Simulation summary

At the r2SCAN meta-GGA level, Ba2HfFeO6 (barium hafnium iron oxide) (Fm-3m) shows a calculated energy band gap of 0.0 eV.
Measurements on Sn3O4 (P21/c) find a band gap of 2.46 eV (powder, nanostructure, UV-vis diffuse reflectance). According to HSE06 hybrid DFT, tritin tetroxide (Sn3O4) (P21/c) (-1.5% uniaxial strain along [001]) has a calculated energy band gap of 2.5 eV.
Experimentally, unstrained Lu2S3 (corundum, R-3c) has a band gap of 3.18 eV. According to HSE06+D3(BJ), lutetium sulfide (Lu2S3) (Pnma) (on the lattice of Bi2S3) has a calculated energy band gap of 2.7 eV.
In experiments on Ba2BiTaO6 (R-3), the band gap is 3.2 eV (film, 40 nm, optical absorption). At the GW (G₀W₀@HSE06) level, monoclinic Ba2BiTaO6 (-0.75% uniaxial strain along [001]) shows a calculated energy band gap of 3.8 eV.
In the lab, InTe (I4/mcm) shows a band gap of 0.22 eV (polycrystal, optical absorption). At the WC+SOC level, NaCl-type indium monotelluride shows a calculated energy band gap of 0.0 eV.
At the PBEsol+DMFT level, VPd5Te (vanadium palladium telluride) (P4/mmm) (+0.75% uniaxial strain along [001]) shows a calculated energy band gap of 0.0 eV.
At the rVV10 level, C18H16O4S2 (P21/c) shows a calculated energy band gap of 2.5 eV.
At the TPSS level, Cs2CrBr6 (cesium chromium bromide) (Fm-3m) (+3% uniaxial strain along [110]) shows a calculated energy band gap of 0.0 eV.
At the DFT-LDA level, the Ti-Ru-Ga compound TiRu2Ga (Fm-3m) (on the lattice of TiCo2Ga) shows a calculated energy band gap of 0.0 eV.
According to EV93, AgIn8Bi2 (C2/m) has a calculated energy band gap of 0.0 eV.
At the WC+SOC level, SrCa4MgO6 (strontium calcium magnesium oxide) (C2/m) shows a calculated energy band gap of 3.7 eV.
At the GGA-PBEsol level, ordered Sn1.5Si2Ge2.5C (R3m) shows a calculated energy band gap of 0.0 eV.